compound & space group & case & experiment & method & remark & result \\
\hline
AlInGa₆N₈ & P-42m, tetragonal & +1% biaxial (001) strain at constant perpendicular cell length & - & HSE06@PBE & - & calculated VBM–CBM gap 2.6 eV \\
TiPb₂SiO₆ & P4/mmm, tetragonal & - & - & SevenNet-0 (machine-learned potential) & - & formation energy -2.1 eV per atom \\
ReMo₃S₈ & Pmm2, orthorhombic & ε_biax = -4.5% in the (010) plane & - & optB86b-vdW & - & calculated VBM–CBM gap 0.0 eV \\
ScVSiGe & Pmc21 & - & - & DFT-PBEsol & - & calculated VBM–CBM gap 0.0 eV \\
GaInS₃ & R3c, rhombohedral & +3% biaxial (0001) strain at constant perpendicular cell length & - & DFT-PBEsol & without LO-TO splitting & top zone-centre optical mode 314 1/cm \\
iron trigallide & P4₂/mnm, tetragonal & ε_biax = +2.4% in the (001) plane & - & DFT-r2SCAN & - & strain energy 10.59 meV/atom; average in-plane stress (tensile positive) 4.471 GPa \\
Al₃Ga₄InSb₈ & R3m, rhombohedral & pressure: 1 GPa & - & CHGNet 0.3.0 (machine-learned potential) & - & atomic volume 30 Å³/atom \\
RuCoNi2Al4 & R-3m & -1.6% biaxial strain in the (0001) plane & - & revPBE & - & net spin moment 0.1 Bohr magnetons per atom \\
Ni₂PdCoGe₄ & Pm, monoclinic & uniaxially strained by -0.75% along [100] & - & PET-OMat-S (machine-learned potential) & - & atomic volume 14 Å³/atom \\
Pd₂La & P6/mmm, hexagonal & - & - & PBEsol+SOC & - & density of states within about 0.2 eV of the Fermi energy 0.626 states/eV per atom; mean carrier speed at the Fermi energy 4.051 10⁵ m/s \\
molybdenum diselenide & - & atomically thin sheet & - & RPBE & - & average in-plane Young's modulus of the sheet 93.28 N/m \\
ordered Zn₀.₅Hg₀.₅I₂ & P-4m2, tetragonal & -2.4% [100] uniaxial strain, lateral dimensions fixed & - & DFT (LDA) & - & strain energy 2.853 meV/atom; σ (uniaxial, tension positive) -1.104 GPa \\
PbSnI6 & R3 & -1.6% uniaxial strain along [11-20] & - & PBEsol+D3 & - & hole effective mass (harmonic mean over directions) 1.020 m_e \\
BiCuO₂ & P4mm, tetragonal & - & - & SCAN & - & density of states within about 0.2 eV of the Fermi energy 0.181 states/eV per atom; mean carrier speed at the Fermi energy 5.360 10⁵ m/s \\
SiCO4 & P21 & +2.4% biaxial strain in the (010) plane & - & DFT-r2SCAN & - & unit-cell edge length a 4.461 Å; b 7.421 Å; unit cell dimension c 4.589 Å; calculated density 2.603 g cm⁻³; mean nearest-neighbor separation 1.415 Å; shortest bond length from C to its first coordination sphere 1.363 Å \\
ordered Sn₀.₂₅Ge₀.₇₅Se & Pm, monoclinic & - & - & rev-vdW-DF2 & - & atomic volume 24 Å³/atom \\
Nb₂Zr₂HfN₅ & I4mm, tetragonal & - & - & SCAN & - & density of states within about 0.2 eV of the Fermi energy 0.338 states/eV per atom \\
Ba₂F₂ClI & P4mm, tetragonal & uniaxially strained by +1% along [110] & - & DFT (LDA) & - & calculated VBM–CBM gap 4.6 eV \\
Cd₆SSe₄Te & P3m1, trigonal & - & - & DFT-PBEsol & - & atomic volume 29 Å³/atom \\
A15 Mo3Si & Pm-3n & - & density 8.9 g/cm³ (A15), a = 4.89 Å & DFT-PBEsol & - & calculated density 9.125 g cm⁻³; mean nearest-neighbor separation 2.503 Å; unit-cell edge length a 4.863 Å; mean Mo-site bond distance (CN = 14) 2.826 Å \\
ZnGeO2 & Cmc21 & at 4.5 GPa & - & rev-vdW-DF2 & - & unit-cell edge length a 4.244 Å; b 4.651 Å; unit cell dimension c 9.226 Å; calculated density 6.200 g cm⁻³; mean nearest-neighbor separation 1.906 Å; shortest bond length from Ge to its first coordination sphere 1.855 Å \\
Ru₂TaBa₃O₉ & P4/mmm, tetragonal & - & - & SevenNet-l3i5 (machine-learned potential) & not the ground state & B0 147 GPa \\
TiSO₅ & Pnma, orthorhombic & ε_biax = -1.6% in the (001) plane & - & DFT-PBEsol & - & maximum first-shell bond length around sulfur 1.480 Å; lattice strain perpendicular to the (001) planes 1.544 % \\
FeZnPBr & Pm & - & - & DFT-PBEsol & - & density of states within about 0.2 eV of the Fermi energy 0.657 states/eV per atom; largest single-site spin moment (m_max) 2.770 μ_B \\